Computed values

[rev-vdW-DF2] orthorhombic Ag2HfMoF12 (space group Cmmm), at 1.5 GPa: lattice parameter along the a axis = 7.169 Å, mean nearest-neighbour distance = 1.968 Å, shortest Ag nearest-neighbour distance = 2.253 Å, maximum first-shell bond length around silver = 2.253 Å
[PBE] Pb2ZrNbO6 (space group P4/mmm), -2.25% uniaxial strain along [001]: lattice parameter along the a axis = 4.162 Å, length of lattice vector c = 8.092 Å, D_calc = 8.227 g/cc, mean nearest-neighbour distance = 2.210 Å, shortest Pb nearest-neighbour distance = 2.899 Å, maximum first-shell bond length around lead = 2.944 Å
[PBE] orthorhombic ScPb2TaO6 (space group Pmm2), -1% uniaxial strain along [001]: lattice parameter along the a axis = 4.056 Å, lattice parameter b = 8.217 Å, length of lattice vector c = 4.237 Å, D_calc = 8.659 g/cc, mean nearest-neighbour distance = 2.064 Å, shortest Sc nearest-neighbour distance = 2.005 Å
[r²SCAN] trigonal Si3SnC2 (space group P321): lattice parameter along the a axis = 5.960 Å, length of lattice vector c = 5.716 Å, D_calc = 4.287 g/cc, mean nearest-neighbour distance = 1.923 Å
[PBEsol] orthorhombic Hf3ZrO8 (space group Amm2), -0.8% uniaxial strain along [010]: lattice parameter along the a axis = 3.578 Å, lattice parameter b = 7.063 Å, length of lattice vector c = 10.29 Å, D_calc = 9.635 g/cc, mean nearest-neighbour distance = 2.058 Å, shortest Zr nearest-neighbour distance = 2.063 Å
[r²SCAN] calcite-type GaBO3, -1.2% biaxial strain in the (0001) plane: lattice parameter along the a axis = 4.527 Å, length of lattice vector c = 14.35 Å, D_calc = 5.028 g/cc, mean nearest-neighbour distance = 1.495 Å, shortest Ga nearest-neighbour distance = 1.983 Å, maximum first-shell bond length around gallium = 1.983 Å [experimental value: unstrained GaBO3 (R-3c): a = 4.566, c = 14.176 Å (single crystal, 100 K, single-crystal X-ray diffraction)]
[PBE] InGaScAlO6 (space group Cm), -0.75% biaxial strain in the (001) plane: lattice parameter along the a axis = 12.89 Å, lattice parameter b = 3.176 Å, length of lattice vector c = 6.033 Å, D_calc = 4.840 g/cc, mean nearest-neighbour distance = 1.879 Å, shortest Sc nearest-neighbour distance = 2.041 Å
[r²SCAN] trigonal HgMg3S2Se2 (space group P3m1), -1% biaxial strain in the (11-20) plane: lattice parameter along the a axis = 4.135 Å, length of lattice vector c = 13.36 Å, D_calc = 4.116 g/cc, mean nearest-neighbour distance = 2.491 Å, shortest Hg nearest-neighbour distance = 2.557 Å, maximum first-shell bond length around mercury = 2.659 Å
[PBE] rhombohedral Ga5P2As2Sb (space group R3m), -3% biaxial strain in the (0001) plane: lattice parameter along the a axis = 3.940 Å, length of lattice vector c = 50.63 Å, D_calc = 4.992 g/cc, mean nearest-neighbour distance = 2.418 Å, shortest As nearest-neighbour distance = 2.440 Å, maximum first-shell bond length around arsenic = 2.486 Å
[PBEsol] trigonal KPtS6I (space group P312): lattice parameter along the a axis = 6.144 Å, length of lattice vector c = 7.396 Å, D_calc = 3.801 g/cc, mean nearest-neighbour distance = 2.456 Å
[LDA] Ti5Al2C3 (space group R-3m), +3% biaxial strain in the (0001) plane: lattice parameter along the a axis = 3.114 Å, length of lattice vector c = 47.05 Å, D_calc = 4.153 g/cc, mean nearest-neighbour distance = 2.251 Å, shortest C nearest-neighbour distance = 2.070 Å, maximum first-shell bond length around carbon = 2.195 Å [experimental value: unstrained Ti5Al2C3 (R-3m): a = 3.064, c = 48.23 Å (powder, X-ray diffraction)]
[PBEsol] GeSi2 (space group Imm2): lattice parameter along the a axis = 3.907 Å, lattice parameter b = 11.70 Å, length of lattice vector c = 5.511 Å, D_calc = 3.397 g/cc, mean nearest-neighbour distance = 2.371 Å, shortest Si nearest-neighbour distance = 2.353 Å
[PBEsol] tetragonal SrTiN2 (space group P4/nmm), at 20 GPa: lattice parameter along the a axis = 3.732 Å, length of lattice vector c = 7.256 Å, D_calc = 5.373 g/cc, mean nearest-neighbour distance = 1.988 Å, shortest N nearest-neighbour distance = 1.787 Å, maximum first-shell bond length around nitrogen = 1.972 Å [experimental value: SrTiN2 (P4/nmm) at ambient pressure: a = 3.882, c = 7.701 Å (powder, diffraction)]
[PBE] tetragonal PbTiO3 (space group P4mm), -1% biaxial strain in the (110) plane: lattice parameter along the a axis = 3.826 Å, length of lattice vector c = 4.706 Å, D_calc = 7.304 g/cc, mean nearest-neighbour distance = 1.989 Å, shortest O nearest-neighbour distance = 1.746 Å, maximum first-shell bond length around oxygen = 1.980 Å [experimental value: unstrained PbTiO3 (macedonite, tetragonal perovskite, P4mm): density = 7.82 g/cm³; unstrained PbTiO3 (tetragonal perovskite, P4mm): a = 3.9 Å (ceramic, 300 K, powder XRD)]
[PBE] trigonal BaSr2MgGe2O8 (space group P-3m1), -1.5% biaxial strain in the (0001) plane: lattice parameter along the a axis = 5.599 Å, length of lattice vector c = 7.230 Å, D_calc = 5.162 g/cc, mean nearest-neighbour distance = 1.948 Å, shortest Ba nearest-neighbour distance = 2.847 Å, maximum first-shell bond length around barium = 2.847 Å
[PBE] rhombohedral HfZr4C2N3 (space group R-3m): lattice parameter along the a axis = 3.277 Å, length of lattice vector c = 40.12 Å, D_calc = 8.134 g/cc, mean nearest-neighbour distance = 2.296 Å, shortest C nearest-neighbour distance = 2.305 Å, maximum first-shell bond length around carbon = 2.307 Å
[PBEsol] SnPtSe2S2, nanosheet: lattice parameter along the a axis = 3.665 Å, lattice parameter b = 6.325 Å, mean nearest-neighbour distance = 2.462 Å, thickness between the outermost atoms = 3.108 Å, shortest Pt nearest-neighbour distance = 2.394 Å, maximum first-shell bond length around platinum = 2.513 Å
[PBE] Ge2SiN4 (space group R3m): lattice parameter along the a axis = 5.757 Å, length of lattice vector c = 14.09 Å, D_calc = 5.651 g/cc, mean nearest-neighbour distance = 1.882 Å
[PBEsol] monoclinic InGa4Sb5 (space group Cm): lattice parameter along the a axis = 14.50 Å, lattice parameter b = 4.378 Å, length of lattice vector c = 10.71 Å, D_calc = 5.625 g/cc, mean nearest-neighbour distance = 2.658 Å, β (conventional cell) = 119.5 degrees
[PBEsol] cubic TiW (space group Pm-3m): lattice parameter along the a axis = 3.140 Å, D_calc = 12.43 g/cc, mean nearest-neighbour distance = 2.719 Å, shortest W nearest-neighbour distance = 2.719 Å, maximum first-shell bond length around tungsten = 2.719 Å
[PBE] orthorhombic CoB (space group Cmcm), +1.2% uniaxial strain along [100]: lattice parameter along the a axis = 2.895 Å, lattice parameter b = 7.170 Å, length of lattice vector c = 3.022 Å, D_calc = 7.385 g/cc, mean nearest-neighbour distance = 1.952 Å, shortest B nearest-neighbour distance = 1.833 Å [experimental value: unstrained CoB (Pnma): density = 7.32 g/cm³ (theoretical density)]
[PBE] Ti4WC5 (space group R-3m), +1.6% biaxial strain in the (0001) plane: lattice parameter along the a axis = 3.114 Å, length of lattice vector c = 37.37 Å, D_calc = 6.911 g/cc, mean nearest-neighbour distance = 2.180 Å, shortest W nearest-neighbour distance = 2.186 Å, maximum first-shell bond length around tungsten = 2.186 Å
[PBEsol] orthorhombic Cs3Cl2Br (space group Immm), -2.4% uniaxial strain along [100]: lattice parameter along the a axis = 4.823 Å, lattice parameter b = 7.021 Å, length of lattice vector c = 15.10 Å, D_calc = 3.569 g/cc, mean nearest-neighbour distance = 3.446 Å, shortest Br nearest-neighbour distance = 3.511 Å
[PBE] hexagonal CoAg (space group P-6m2), -1% uniaxial strain along [11-20]: lattice parameter along the a axis = 2.712 Å, length of lattice vector c = 4.606 Å, D_calc = 9.510 g/cc, mean nearest-neighbour distance = 2.682 Å, shortest Co nearest-neighbour distance = 2.682 Å, maximum first-shell bond length around cobalt = 2.784 Å